| Formula | Space group | Method | Calculated energy gap [eV] | lab value |
|---|---|---|---|---|
| Rb3SbO2Cl4 | P4/mbm, No. 127 | HSE06 | 3.0 | - |
| PdSeCl | C2/m, No. 12 | r2SCAN+rVV10 | 0.9 | - |
| NaVF3 | Fdd2, No. 43 | HSE06 | 3.7 | - |
| CaNbO2N | Pmc2_1, No. 26 | HSE06 | 2.9 | CaNbO2N (alloy, Pnma): band gap 2.0 eV |